HfZr2GeO8 (P-42m, tetragonal)
functional: MACE-MPA-0 (machine-learned potential)
atomic volume: 11.1 Å³ per atom

ZnGa2SiAs4 (I-42m, tetragonal), (100) in-plane biaxial strain of +2%
functional: HISS
atomic volume: 22.4 Å³ per atom

SbSeCl (C2/m, monoclinic)
functional: LDA
atomic volume: 25.6 Å³ per atom

La2MnCo3Ge4 (C222, orthorhombic)
functional: HSEsol
remark: doubtful
atomic volume: 18.4 Å³ per atom

NaCl-type RaSe
functional: r2SCAN
atomic volume: 40.1 Å³ per atom

CsH2I (Pmmn, orthorhombic), (001) in-plane biaxial strain of +0.8%
functional: r2SCAN
atomic volume: 32.0 Å³ per atom

Cd2Hg2ZnSe5 (Cm, monoclinic), (001) in-plane biaxial strain of +0.75%
functional: PET-OMAD-S (machine-learned potential)
atomic volume: 27.3 Å³ per atom

Pb4MgS4Se (R-3m, rhombohedral)
functional: r2SCAN
atomic volume: 25.4 Å³ per atom

HfVPd2Si4 (P4/mmm)
functional: PET-MAD-S 1.6 (machine-learned potential)
atomic volume: 14.1 Å³ per atom

wurtz-kesterite Ag2ZnSiS4, (010) in-plane biaxial strain of +1.5%
functional: MACE-MPA-0 (machine-learned potential)
atomic volume: 21.7 Å³ per atom

LuCoIrGe2 (I-4m2, tetragonal)
functional: rev-vdW-DF2
atomic volume: 16.5 Å³ per atom

Ga4CO4 (I-4, tetragonal)
functional: HSE06
atomic volume: 13.0 Å³ per atom

Zr5Ga (P4/mmm, tetragonal)
functional: PBEsol
atomic volume: 21.0 Å³ per atom

Ge5SSe3Te (R3m, rhombohedral), (0001) in-plane biaxial strain of -0.5%
functional: PET-OMAD-S (machine-learned potential)
atomic volume: 22.2 Å³ per atom

In3GaSbAs3 (Amm2, orthorhombic)
functional: r2SCAN
atomic volume: 28.6 Å³ per atom

Hf3TaAl2 (P-3m1)
functional: HSEsol
atomic volume: 18.7 Å³ per atom

rock-salt LaN (Fm-3m)
functional: PET-MAD-S 1.6 (machine-learned potential)
atomic volume: 17.9 Å³ per atom
measured: volume = 18.62 Å³/atom (diffraction)

Ba3SrTa2O9 (P-3m1, trigonal)
functional: PBEsol
atomic volume: 15.4 Å³ per atom
measured: Ba3SrTa2O9 (P63/mmc): volume = 16.34 Å³/atom (diffraction)

Ti4CN2O (P2/m, monoclinic)
functional: PBEsol
atomic volume: 9.5 Å³ per atom

BiAsO4 (I41/a)
functional: PET-OMat-S (machine-learned potential)
atomic volume: 13.1 Å³ per atom
measured: volume = 12.58 Å³/atom (diffraction)

SiBr4 (I-42m, tetragonal)
functional: PET-OMat-S+D3(BJ) (machine-learned potential)
atomic volume: 34.4 Å³ per atom
measured: SiBr4 (P21/c): volume = 33.91 Å³/atom (147 K, diffraction)

YSeO3F (P2_1/m, monoclinic)
functional: HSE06
atomic volume: 16.8 Å³ per atom

InGa5BAs7 (R3m)
functional: GFN1-xTB (tight binding)
atomic volume: 22.6 Å³ per atom

Zn8SeTe7 (P3m1, trigonal)
functional: PET-OMAD-S (machine-learned potential)
atomic volume: 27.3 Å³ per atom

wurtzite SiGe, at a pressure of 1 GPa
functional: WC
atomic volume: 21.2 Å³ per atom

In2AlP2As (I-4m2, tetragonal), (001) in-plane biaxial strain of +1.6%
functional: LDA
atomic volume: 24.5 Å³ per atom

BeAg2SnTeSe3 (P1, triclinic)
functional: r2SCAN
atomic volume: 25.9 Å³ per atom

reidite (ZrSiO4) (I4_1/a, tetragonal), (001) in-plane biaxial strain of +2.4%
functional: PBEsol
atomic volume: 10.0 Å³ per atom
measured: unstrained ZrSiO4 (I41/a): volume = 9.81 Å³/atom (diffraction)

Ba2ZnIn (Fm-3m, cubic)
functional: HSE06
atomic volume: 37.3 Å³ per atom

BaPb3S4 (Cmmm, orthorhombic), uniaxial strain ∥ [010]: +1.6%
functional: r2SCAN
atomic volume: 28.6 Å³ per atom

Cd2ZnTe3 (P3m1), +0.5% biaxial strain in the (0001) plane
functional: AM05
atomic volume: 32.8 Å³ per atom

In5Ga2N5As2 (R3m, rhombohedral), at a pressure of 3 GPa
functional: SevenNet-0 (machine-learned potential)
atomic volume: 17.3 Å³ per atom